First-principles data

| Compound | Space group | System | Functional | Remark | Result | lab value |
|---|---|---|---|---|---|---|
| sodium gallium sulfide NaGaS2 | #164 | - | PET-MAD-S 1.6 (machine-learned potential) | without LO-TO splitting | highest zone-center phonon frequency 317 cm⁻¹ | - |
| yttrium scandium sulfide YSc2S3 | #164 | - | DFT-r2SCAN | - | formation energy -2.19 eV per atom | - |
| Cd2Hg2Se3Te | #160 | - | PET-OMAD-S (machine-learned potential) | without LO-TO splitting | highest zone-center phonon frequency 187 cm⁻¹ | - |
| La-Sc-Au compound La2ScAu | #99 | - | DFT-PBEsol | - | formation energy -0.37 eV per atom | - |
| beta-cristobalite SiO2 | #122 | biaxial ε∥ = +1.6%, (001) plane | DFT (LDA) | - | volume 15.1 Å³ per atom | unstrained SiO2 (P3221): volume 12.57 Å³/atom (diffraction) |
| Sc-Au-Al compound Sc2AuAl3 | #25 | - | DFT-PBEsol | - | formation energy -0.61 eV per atom | - |
| Pd-In compound Pd2In3 | #164 | - | DFT-r2SCAN | - | density of states within about 0.2 eV of the Fermi level 0.280 states/eV per atom | - |
| Sr4AsBiO | #107 | - | PET-MAD-S 1.6 (machine-learned potential) | - | bulk modulus 39 GPa | - |
| Sr-Hg compound SrHg | #221 | - | PET-OMAD-S (machine-learned potential) | - | shear modulus (Hill average) 18.40 GPa; Young's modulus (Hill average) 46.18 GPa; elastic constant C11 51.86 GPa; elastic constant C12 21.16 GPa; elastic constant C44 20.77 GPa; Poisson's ratio (Hill average) 0.255 | - |
| Mg-Sn compound MgSn2 | #166 | - | DFT-PBEsol | - | volume 27.0 Å³ per atom | - |
| La2Pd2GeAs | #187 | under 4 GPa pressure | AM05 | - | density of states within about 0.2 eV of the Fermi level 0.586 states/eV per atom | - |
| InZrCu4 | F-43m | - | optB88-vdW | - | volume 15.0 Å³ per atom | - |
| Mo-Pt-Ni compound MoPtNi2 | #119 | - | DFT-HSE06 | - | elastic Debye temperature 400.2 K | - |
| zirconium niobium nitride ZrNbN2 | #51 | - | WC | doubtful: it includes the strain energy of another functional's geometry | formation energy -1.57 eV per atom | - |
| Sn8SSe6Te | #65 | - | DFT-PBEsol | - | bulk modulus 55 GPa | - |
| Zr-Ag-In compound Zr2AgIn | #65 | - | DFT-PBEsol | - | density of states within about 0.4 eV of the Fermi level 0.778 states/eV per atom; highest zone-centre vibration of the computed cell 187.9 cm⁻¹ | - |
| InGa4P2As3 | #160 | biaxial ε∥ = +1.2%, (0001) plane | DFT-PBEsol | - | volume 23.1 Å³ per atom | - |
| W-Ti compound W5Ti3 | #6 | - | MACE-MPA-0 (machine-learned potential) | - | formation energy 0.08 eV per atom | - |
| WZr3Si3Ge | #6 | with the lattice vectors of WTi3Si3Ge | HISS | - | calculated band gap 0.00 eV | - |
| Nb3Al5As | C2 | - | DFT-HSE06 | - | formation energy -0.40 eV per atom | - |
| iridium oxide IrO2 | #136 | uniaxial strain ε = -1% along [100] | OFR2 | - | density of states within about 0.2 eV of the Fermi level 0.498 states/eV per atom; energy relative to the unstrained cell 0.308 meV/atom; uniaxial stress, positive in tension -0.838 GPa | - |
| Cd3Zn2S4Se | R3m | - | Stillinger-Weber (force field) | - | bulk modulus 74 GPa | - |
| fergusonite LuNbO4 | #15 | +2.4% [100] uniaxial strain, lateral dimensions fixed | r2SCAN+D3(BJ)-ATM | - | mean electronic relative permittivity 4.559; long-wavelength refractive index (mean over directions) 2.135 | - |
| LuRuIrGa2 | I-4m2 | on the lattice of LaRuIrGa2 | SOGGA | - | density of states within about 0.2 eV of the Fermi level 0.401 states/eV per atom | - |